Q: What does DFT (r2SCAN) give for Cd3S2Se in R3m, #160?
A: The V/N is 26.5 Å^3/atom.

Task: estimate the DD-RSH-CAM result for Al2B3N5 in R3m, #160 (ε_biax = -2.25% in the (0001) plane, all other strains zero).
Answer: calculated Eg 4.64 eV

Task: estimate the DD-r2SCANH result for BiGaO3 in Pcca, #54 (uniaxial ε_[001] = +2.4%, ε⊥ = 0).
Answer: calculated smallest direct gap 3.882 eV

Q: What does DFT (r2SCAN) give for D022 MoNi3?
A: The c13 is 201.1 GPa, the c33 is 355.2 GPa, the c44 is 146.6 GPa, the Poisson's ratio (Hill) is 0.321, the longitudinal sound velocity vl (polycrystalline) is 6.348 km/s and the polycrystalline shear wave velocity is 3.258 km/s.

Q: What does optB88-vdW give for SnSi11 in P3m1, #156 (remark: doubtful: it includes the strain energy of another functional's geometry)?
A: The enthalpy of formation is 0.08 eV atom⁻¹.

Q: What does MACE-MPA-0 (machine-learned potential) give for HfZrV10 in C2/m, #12?
A: The lowest optical phonon frequency at Γ (imaginary shown as negative) is 78.73 cm-1.

Q: What does PET-OMat-S (machine-learned potential) give for Hf5Ta3V4 in I4mm?
A: The V/N is 18.4 Å^3/atom.

Q: What does DFT (r2SCAN) give for InAl3As2Sb2 in R3m, #160 (remark: without LO-TO splitting)?
A: The highest Γ-point phonon frequency is 365 cm-1.

Task: estimate the MS2 result for YCo2BGe in I4mm, #107 (remark: doubtful: it includes the strain energy of another functional's geometry).
Answer: enthalpy of formation -0.54 eV atom⁻¹

Task: estimate the GFN1-xTB (tight binding) result for open-framework Si (Si24) in Cmcm (+0.5% biaxial strain in the (010) plane).
Answer: V/N 23.9 Å^3/atom
As measured, unstrained Si (Fd-3m) has a volume of 20.02 Å³/atom (diffraction).

Task: estimate the PET-OMat-S (machine-learned potential) result for Sr2BeAs2 in Cmc2_1, #36.
Answer: lowest optical phonon frequency at Γ (imaginary shown as negative) 63.09 cm-1

Task: estimate the LDA (VWN) result for Pd2Ni in I4/mmm.
Answer: calculated Eg 0.00 eV

Q: What does PBEsol+D3(BJ)-ATM give for Al3InO4 in Amm2, #38?
A: The calculated Eg is 2.16 eV.

Q: What does DFT (PBEsol) give for Y4Ga2N in I4/mmm (remark: doubtful)?
A: The basal-plane resistivity due to electron-phonon scattering at 300 K is 176.4 μΩ cm, the phonon contribution to the c-axis resistivity at 300 K is 73.08 μΩ cm, the λ is 0.439 and the electron mean free path at 300 K is 3.271 nm.

Q: What does DFT (r2SCAN) give for In3Al2P2Sb3 in R3m, #160 (under uniaxial strain of +3% in the [1-100] direction)?
A: The V/N is 29.3 Å^3/atom.

Q: What does DFT (r2SCAN) give for Al4PAs3 in Pmm2, #25?
A: The enthalpy of formation is -0.66 eV atom⁻¹.

Q: What does hybrid DFT (HSE06) give for Cs2SrF4 in I4/mmm, #139 (at 1 GPa)?
A: The V/N is 23.7 Å^3/atom.

Task: estimate the DFT (r2SCAN) result for MoPdNi2Ge2 in P4mm, #99 (under uniaxial strain of -0.5% in the [001] direction).
Answer: lowest optical phonon frequency at Γ (imaginary shown as negative) 97.68 cm-1

Q: What does hybrid DFT (HSE06) give for SbAlO2S in P4mm, #99?
A: The enthalpy of formation is -1.61 eV atom⁻¹.

Q: What does DFT (PBEsol) give for Cd2Zn2STe3 in Pm, #6 (lattice fixed to that of Hg2Zn2STe3)?
A: The lowest optical phonon frequency at Γ (imaginary shown as negative) is 22.81 cm-1.

Task: estimate the HISS result for Pt2Se3Te in P3m1, #156 (under uniaxial strain of +1% in the [1-100] direction).
Answer: calculated Eg 0.00 eV

Q: What does DFT (LDA) give for Ag2InGaSSe3 in P1?
A: The V/N is 24.3 Å^3/atom.

Q: What does DFT (PBEsol) give for CsBiS2 in R-3m, #166?
A: The harmonic average of the effective mass of holes over crystal directions is 0.723 m0, the GH is 22.76 GPa, the aggregate Young's modulus Y (VRH) is 57.67 GPa, the c11 is 71.41 GPa and the c12 is 20.10 GPa.

Task: estimate the DFT (LDA) result for CaAl2Se4 in I-42m, #121 (remark: doubtful: it includes the strain energy of another functional's geometry).
Answer: enthalpy of formation -1.07 eV atom⁻¹

Task: estimate the DFT (PBEsol) result for InAl3N4 in R3m, #160 (remark: doubtful).
Answer: mean high-frequency relative permittivity 5.444 and long-wavelength index of refraction (isotropic average) 2.333

Q: What does BLYP give for KIBr in C2/m, #12 (remark: doubtful)?
A: The average electron effective mass is 0.95 m0.

Task: estimate the DFT (PBEsol) result for Ti2TaN3 in Immm, #71.
Answer: ρ(300 K) 22.6 μΩ cm

Q: What does v2-sregTM give for WMo2Re in P4/mmm (remark: doubtful)?
A: The D(E) averaged from about 0.2 eV below to about 0.2 eV above EF is 0.875 states/eV per atom and the ⟨vF⟩ is 4.244 10⁵ m/s.

Q: What does MS2 give for ScGaAu2O6 in P2/m, #10 (remark: doubtful: it includes the strain energy of another functional's geometry)?
A: The enthalpy of formation is -1.30 eV atom⁻¹.

Q: What does PBEsol+SOC give for YCrO3 (yttrium chromite) in R-3c, #167 (lattice fixed to that of LaCrO3)?
A: The magnetic moment is 0.60 μ_B/atom.

Task: estimate the MS-PBEl result for Ta6CN2 in P-31m, #162.
Answer: enthalpy of formation -0.74 eV atom⁻¹

Q: What does DFT (LDA) give for Mg4ZnSe5 in R-3m, #166?
A: The V/N is 19.7 Å^3/atom.